Crystal; Space group; Case; lab value; Functional; Remark; Result
beta-TaNO; P21/c; +0.8% biaxial strain in the (010) plane; unstrained TaNO (P21/c): band gap 2.4 eV (powder, metal-loaded photocatalyst); PBE; -; calculated band gap 1.91 eV
AlVC2; R3m; -; -; PBE; -; formation energy 0.10 eV/atom
delta-WN; P-6m2; +1% biaxial strain in the (0001) plane; -; WC; -; "density of states within about 0.2 eV of the Fermi level 0.507 states/eV per atom; mean Fermi velocity 7.086 10⁵ m/s; mean in-plane stress, positive in tension 6.212 GPa"
manganese(III) metaphosphate (MnP₃O₉); Cc; -; -; r2SCAN; -; net magnetic moment 0.31 μB/atom
simple cubic antimony; -; P21/m starting geometry; "Sb (R-3m): longitudinal speed of sound 3.14 km/s (298 K); Sb (rhombohedral): Debye temperature 210 K (calorimetric, from specific heat between θ/2 and θ); Sb (rhombohedral, R-3m): Poisson's ratio 0.33 (polycrystal, derived from measured elastic moduli); Sb (α-As type, R-3m): transverse speed of sound 1800 m/s"; PET-MAD-S 1.6 (machine-learned potential); -; "Poisson's ratio (Hill average) 0.290; longitudinal speed of sound in a polycrystal 3.550 km/s; transverse speed of sound in a polycrystal 1.932 km/s; elastic Debye temperature 208.2 K"
TaWSe₄; P-3m1; uniaxially strained by +0.8% along [1-100]; -; PBE+D3(BJ); -; mean transverse strain -0.143 %
Cd₄SeTe₃; Cm; -; -; PW91; -; volume 34.6 Å³/atom
Zr2Ge2TeO; P4mm; -; -; PBE; without LO-TO splitting; highest zone-center phonon frequency 320 cm-1
K2PtCl6-type rubidium hexachlorotitanate; -; -; -; r2SCAN; -; calculated band gap 2.45 eV
orthorhombic tridymite (silicon dioxide); C222₁; -; volume 15.08 Å³/atom (diffraction); PET-MAD-S 1.6 (machine-learned potential); -; volume 14.8 Å³/atom
A15 V3Si; Pm-3n; +1% biaxial strain in the (111) plane; unstrained V3Si (Pm-3n): volume 13.15 Å³/atom (diffraction); PBEsol; -; volume 12.7 Å³/atom
LaAlH₆; R-3m; biaxial ε∥ = -0.5%, (0001) plane; -; rSCAN; -; volume 9.5 Å³/atom